## Nb4TaC5 (I4/m)
HSEsol+SOC results
cell volume per atom: 10.9 Å3/atom

## hexagonal Bi2Si3O9 (P6_3/m, hexagonal), under biaxial strain of +0.75% in the (10-10) plane
SevenNet-l3i5 (machine-learned potential) results
cell volume per atom: 14.6 Å3/atom

## orthorhombic RuPd4IrSi3 (Amm2, orthorhombic)
HISS results
cell volume per atom: 13.8 Å3/atom

## monoclinic LaYTa2O8 (C2, monoclinic), under biaxial strain of +1% in the (001) plane
GGA-PBEsol results
cell volume per atom: 13.0 Å3/atom

## MgZnS2 (P-4m2)
GGA-PBEsol results
cell volume per atom: 20.8 Å3/atom

## orthorhombic Cu2CdSiS2Se2 (Fmm2, orthorhombic)
OFR2 results
cell volume per atom: 20.4 Å3/atom

## Hf2TaVGe2 (Immm)
HSE results
cell volume per atom: 17.3 Å3/atom

## Ti5C2N3 (Immm), -1.5% biaxial strain in the (001) plane
r²SCAN results
cell volume per atom: 9.5 Å3/atom

## trigonal InB2P2Sb (P3m1, trigonal)
PET-OMAD-S (machine-learned potential) results
cell volume per atom: 17.8 Å3/atom

## zinc orthosilicate-V (Imma, orthorhombic), under biaxial strain of -1.5% in the (001) plane
HSE results
cell volume per atom: 9.9 Å3/atom
experiment: unstrained Zn2SiO4 (Imma): volume 9.90 Å³/atom (diffraction)

## triclinic C8H14O6Se2 (P-1, triclinic)
rVV10 results
cell volume per atom: 9.3 Å3/atom

## tetragonal Ti2RuNiBi2 (I-42d, tetragonal), under biaxial strain of -0.8% in the (001) plane
HSE results
cell volume per atom: 18.8 Å3/atom

## triclinic disilver dimolybdate (P-1, triclinic), under biaxial strain of +2% in the (100) plane
GGA-PBEsol results
cell volume per atom: 13.7 Å3/atom
experiment: unstrained Ag2Mo2O7 (P-1): volume 13.36 Å³/atom (diffraction)

## Ta2GaC MAX phase (P63/mmc), at 4 GPa
GGA-PBEsol results
cell volume per atom: 13.8 Å3/atom

## MgY2Te4 (R-3m)
rev-vdW-DF2 results
cell volume per atom: 31.8 Å3/atom

## monoclinic Hf2PtS2Se4 (Cm, monoclinic), uniaxial strain ∥ [001]: +2%
r2SCAN+D3(BJ) results
cell volume per atom: 23.4 Å3/atom

## Ag2Li2TiS4 (I-42m)
HSE results
cell volume per atom: 21.3 Å3/atom

## orthorhombic NbNiSi3 (Cmmm, orthorhombic), uniaxial strain ∥ [001]: +0.8%
r2SCAN+rVV10 results
cell volume per atom: 14.2 Å3/atom

## trigonal PtCuNi (P3m1, trigonal)
HSE results
remark: doubtful
cell volume per atom: 13.3 Å3/atom

## fergusonite LuNbO4 (C2/c), +2% uniaxial strain along [010]
MACE-MPA-0+D3(BJ) (machine-learned potential) results
cell volume per atom: 12.0 Å3/atom

## Ru6Rh4CuNi (P3m1)
r²SCAN results
cell volume per atom: 13.3 Å3/atom

## CdIn4Sb4S (R3m)
PET-OMat-S (machine-learned potential) results
cell volume per atom: 34.7 Å3/atom

## Cu2Al3 (I4/mmm)
AM05 results
cell volume per atom: 13.8 Å3/atom

## tetragonal TaPd8 (I4/mmm, tetragonal)
r2SCAN+rVV10 results
cell volume per atom: 14.8 Å3/atom

## Zr8SiC3 (R-3m)
GGA-PBEsol results
cell volume per atom: 18.3 Å3/atom

## tetragonal LaZnAl2Ga (I4mm, tetragonal)
r2SCAN-L results
cell volume per atom: 19.8 Å3/atom

## cubic NiNb (Pm-3m, cubic)
r²SCAN results
cell volume per atom: 14.3 Å3/atom

## monoclinic Ti2Si2O7 (C2/m, monoclinic), uniaxial strain ∥ [010]: +2.25%
MACE-MPA-0 (machine-learned potential) results
cell volume per atom: 11.3 Å3/atom

## BeSn2ZnTe4 (C2/m)
MACE-MPA-0 (machine-learned potential) results
cell volume per atom: 26.6 Å3/atom

## trigonal Nb2Ti3V4 (P-3m1, trigonal), under biaxial strain of +2% in the (0001) plane
PET-OMat-S (machine-learned potential) results
cell volume per atom: 16.1 Å3/atom

## hexagonal CsIrS2 (P6_3/mmc, hexagonal)
PET-OMat-S (machine-learned potential) results
cell volume per atom: 22.7 Å3/atom

## tetragonal Nb8Ti (I4/mmm, tetragonal), under biaxial strain of -1.2% in the (100) plane
HSE results
cell volume per atom: 17.5 Å3/atom